With OFR2, we obtain for CoSn2 (space group I4/mcm) an energy of formation of -0.02 eV per atom.

With DFT (r2SCAN), we obtain for Lu<sub>4</sub>Ni<sub>2</sub>C<sub>5</sub> (space group Pmm2, orthorhombic) a spin polarisation of the current, negative for the minority spin of 0.00 %, a lowest plasma frequency of any direction of 1.00 eV, a highest plasma frequency of any direction of 4.35 eV, a resistivity times mean free path of 28.5 10⁻¹⁶ Ω m², a resistivity times mean free path, along the best axis of 12.2 10⁻¹⁶ Ω m² and a resistivity times mean free path, along the worst axis of 184.5 10⁻¹⁶ Ω m².

With DFT (r2SCAN), we obtain for Hf2ZnN (space group P63/mmc) a redness a* less yellowness b* of 5.2.

With strained cells' stresses (r²SCAN+rVV10), we obtain for Hg<sub>2</sub>Zn<sub>2</sub>Te<sub>3</sub>Se (space group C2, monoclinic) a longitudinal modulus, as AMSET was given it of 75 GPa.

With Boltzmann equation in the hybrid HSE06, we obtain for AgZnMn<sub>4</sub>Se<sub>8</sub> (space group F-43m, cubic) (temperature: 300) a mean width of the phonons, as a share of their frequency, at 300 K by the Boltzmann equation in HSE06 of 3.23 %.

Calculations on a (401)-oriented Sc<sub>4</sub>Pd<sub>2</sub>In<sub>5</sub> surface (space group Pbam, orthorhombic) with DFT (r2SCAN) yield a work function of 3.77 eV.

Calculations on Pd3Pb2Te2 (space group Pmmn) with r²SCAN+rVV10 yield a volume of 23.6 Å³ per atom. Experiment gives it a volume of 23.04 Å³/atom (diffraction).

With an optimally tuned hybrid (PBE-based), we obtain for CdBeSe2 (space group I-42d) a tuned share of exact exchange at short range of 34.8 % and a spread of the Wannier function that it's tuned on of 2.77 Å².

Calculations on the (101) surface of Mg2Pt2Ga (space group C2/c) with DFT (r2SCAN) yield a work function of 4.29 eV.

Calculations on In<sub>3</sub>SbTe<sub>2</sub> (space group Immm, orthorhombic) with r²SCAN+rVV10 yield a width of the hyperbolic range of photon energy of 0.00 eV, a chroma C* of 6, a lightness L* of 79.8, a redness a* of -4, a yellowness b* of -5 and a least plasma energy over polarisations of 5.50 eV.

Calculations on MgCdSe<sub>2</sub> (space group P-4m2, tetragonal) with DFT (r2SCAN) yield a mean electron mass of 0.18 electron masses.

With the bands' velocities (r²SCAN, with PBEsol's spin-orbit correction), we obtain for LaTaSi<sub>3</sub> (space group P6<sub>3</sub>/mmc, hexagonal) a plasma energy in r2SCAN, with any correction for spin-orbit coupling of 3.01 eV.

With DFT (r2SCAN), we obtain for K<sub>2</sub>SnS<sub>3</sub> (space group P-1, triclinic) a shear modulus of 9 GPa and a Young's modulus of 22 GPa.

Calculations on MgCu<sub>4</sub>In (space group F-43m, cubic) with DFT (r2SCAN) yield a coherence length without defects in r2SCAN of 6357 nm, a London penetration depth without defects in r2SCAN of 34 nm, a product of λ and the phonons' mean square energy in r2SCAN of 104 meV² and a logarithmic mean energy of the phonons that couple in r2SCAN of 13.7 meV.

Calculations on cristobalite-like GeSe<sub>2</sub> (space group I-42d, tetragonal) with a calculation of effective masses (r²SCAN on HSE06+D3's structure, without spin-orbit coupling) yield a holes' distance to the next band at their edge of 0.29 eV.

With DFT (r2SCAN), we obtain for Zr<sub>6</sub>ZnBi<sub>2</sub> (space group P-62m, hexagonal) a density of 8.36 g/cm³, an energy above competing phases of -44 meV/atom, a cohesive energy of 4.87 eV/atom and a states at Fermi level of 0.47 per eV per atom.

Calculations on VOF (space group Pmn2<sub>1</sub>, orthorhombic) with r²SCAN+U yield a net moment of 0.67 μB per atom.

Calculations on SrO2 (space group I4/mmm) with DFT (r2SCAN) yield an electronic permittivity by r2SCAN of 3.12.

With DFT (r2SCAN), we obtain for α2-Au<sub>3</sub>Zn a net moment of 0.00 μB per atom.

With an independent-particle absorption spectrum (r²SCAN+rVV10, shifted to HSE06's gap), we obtain for CsAlS<sub>2</sub> (space group C2/c, monoclinic) a computed height of the onset of absorption above the band gap of 0.35 eV, a birefringence at 589 nm of 0.064 and a refractive index at 589 nm of 1.96.

Calculations on GaTa<sub>3</sub>O<sub>9</sub> (space group Pmc2<sub>1</sub>, orthorhombic) with r²SCANh yield a net moment of 0.00 μB per atom.

Calculations on Ca<sub>3</sub>Co<sub>4</sub>Ge<sub>4</sub> (space group I-43m, cubic) with DFT (r2SCAN) yield a density of 5.56 g/cm³, an energy above competing phases of 19 meV/atom, a cohesive energy of 4.13 eV/atom and a states at Fermi level of 0.49 per eV per atom.

With hybrid DFT (HSE06), we obtain for La<sub>2</sub>ZnTi<sub>3</sub>O<sub>10</sub> (space group I-4m2, tetragonal) a net moment of 0.00 μB per atom.

With Boltzmann equation in r²SCAN, we obtain for LTT La<sub>2</sub>CoO<sub>4</sub> (temperature: 300, grain: 50) a mean width of the phonons, as a share of their frequency, at 300 K by the Boltzmann equation in r2SCAN of 5.27 % and a share of the lattice thermal conductivity that is tunnelling between modes at 300 K by the Boltzmann equation in r2SCAN of 25.29 %.

With DFT (r2SCAN), we obtain for orthorhombic perovskite GdGaO<sub>3</sub> a free path beyond which half of the heat is carried at 300 K by the Boltzmann equation in r2SCAN of 59.2 nm and a share of the heat-carrying phonons' scattering that is by four-phonon collisions at 300 K by the Boltzmann equation in r2SCAN of 5.8 %.

With DFT (r2SCAN), we obtain for Co<sub>3</sub>Zn<sub>5</sub> (space group Cmmm, orthorhombic) a density of 8.37 g/cm³, an energy above competing phases of 65 meV/atom, a cohesive energy of 2.70 eV/atom and a states at Fermi level of 0.29 per eV per atom.

With hybrid DFT (HSE06), we obtain for weberite-type Ca<sub>2</sub>Sb<sub>2</sub>O<sub>7</sub> a computed band gap of 3.78 eV. When it is measured, the band gap is 3.6 eV (powder).

Calculations on orthorhombic MgSiN<sub>2</sub> (space group Pna2<sub>1</sub>, orthorhombic) (temperature: 300) with Boltzmann equation in the hybrid HSE06 yield a mean lattice thermal conductivity at 300 K by the Boltzmann equation in HSE06 of 58.52 W/(m K), a lattice thermal conductivity in its worst direction at 300 K by the Boltzmann equation in HSE06 of 53.64 W/(m K), a ratio of the best direction's lattice thermal conductivity to the worst's at 300 K by the Boltzmann equation in HSE06 of 1.14, a mean width of the phonons, as a share of their frequency, at 300 K by the Boltzmann equation in HSE06 of 0.42 % and a share of the lattice thermal conductivity that is tunnelling between modes at 300 K by the Boltzmann equation in HSE06 of 0.54 %. When it is measured, the thermal conductivity is 23 W/(m K) (polycrystal, 300 K).

Calculations on Y3Zr2Sb3 (space group P63/mcm) with DFT (r2SCAN) yield a volume of 25.3 Å³ per atom.

With hybrid DFT (HSE06), we obtain for BaAlBO<sub>4</sub> (space group Cm, monoclinic) a net moment of 0.00 μB per atom.

With DFT (r2SCAN), we obtain for the (001) surface of Pt8Si2B (space group C2/m) a work function of 5.18 eV.

Calculations on a (112)-oriented Mn<sub>3</sub>Fe<sub>3</sub>Ga<sub>2</sub> surface (space group Pmmm, orthorhombic) with DFT (r2SCAN) yield a surface energy of 1.74 J/m².